{"compound": "Gd2Al2Si3O12", "space_group": "I41/acd", "method": "r²SCAN", "volume [Å³/atom]": 11}
{"compound": "orthorhombic PrC16Br2", "space_group": "#51", "method": "r2SCAN+rVV10", "volume [Å³/atom]": 15}
{"compound": "ThTaN3", "space_group": "Pmn21", "method": "PBEsol", "volume [Å³/atom]": 13}
{"compound": "rhombohedral CaLaGaGeTe2", "space_group": "#166", "method": "r²SCAN", "volume [Å³/atom]": 31}
{"compound": "monoclinic ScHf5O11(OH)", "space_group": "#14", "method": "r²SCAN", "volume [Å³/atom]": 11}
{"compound": "germanium-II", "expt.": "Ge (Fd-3m): volume 22.64 Å³/atom (298 K, diffraction)", "method": "r²SCAN", "volume [Å³/atom]": 19}
{"compound": "trigonal tantalum gold carbide (Ta5Au6C4)", "space_group": "#164", "method": "r²SCAN", "volume [Å³/atom]": 14}
{"compound": "monoclinic B37N35", "space_group": "#8", "method": "r²SCAN", "volume [Å³/atom]": 9}
{"compound": "hexagonal MoS (molybdenum monosulfide)", "space_group": "#176", "method": "r2SCAN+D4", "volume [Å³/atom]": 21}
{"compound": "monoclinic CaIrO3 (calcium iridate)", "space_group": "#12", "expt.": "CaIrO3 (Cmcm): volume 11.34 Å³/atom (298 K, diffraction)", "method": "r²SCAN", "volume [Å³/atom]": 12}
{"compound": "trigonal strontium magnesium cadmium arsenide (Sr7Mg4Cd13As16)", "space_group": "#156", "system": "spin polarization neglected", "method": "r2SCAN+rVV10", "volume [Å³/atom]": 25}
{"compound": "W2Te3Se", "space_group": "P63/mmc", "method": "r2SCAN+rVV10", "volume [Å³/atom]": 25}
{"compound": "cubic potassium lanthanum boride (KLa3B24)", "space_group": "#229", "method": "r²SCAN", "volume [Å³/atom]": 10}
{"compound": "Sc2Ta7O2", "space_group": "I4/mmm", "method": "r²SCAN", "volume [Å³/atom]": 16}
{"compound": "orthorhombic GaAlSiS4", "space_group": "#23", "method": "r²SCAN", "volume [Å³/atom]": 24}
{"compound": "orthorhombic lithium manganese nitride (Li5MnN2)", "space_group": "#47", "method": "r²SCAN", "volume [Å³/atom]": 11}
{"compound": "tetragonal lanthanum bismuth nitride (La2BiN)", "space_group": "#129", "method": "r2SCAN+rVV10", "volume [Å³/atom]": 27}
{"compound": "orthorhombic CdTeO4 (cadmium tellurate)", "space_group": "#60", "method": "r²SCAN", "volume [Å³/atom]": 13}
{"compound": "pure-silica chabazite (SiO2)", "expt.": "SiO2 (P3221): volume 12.56 Å³/atom (298 K, diffraction)", "method": "r2SCAN+rVV10", "volume [Å³/atom]": 22}
{"compound": "orthorhombic mercury tantalum oxide (Hg2Ta2O7)", "space_group": "#74", "method": "r²SCAN", "volume [Å³/atom]": 13}
{"compound": "tetragonal Cs4Ta2Ni3Zn2As7", "space_group": "#115", "method": "r2SCAN+rVV10", "volume [Å³/atom]": 26}
{"compound": "Ac6WO12", "space_group": "R-3", "method": "r2SCAN+rVV10", "volume [Å³/atom]": 17}
{"compound": "monoclinic intermetallic Ta5Hg", "space_group": "#12", "method": "r²SCAN", "volume [Å³/atom]": 19}
{"compound": "AlSe", "space_group": "P-62c", "method": "r2SCAN+rVV10", "volume [Å³/atom]": 26}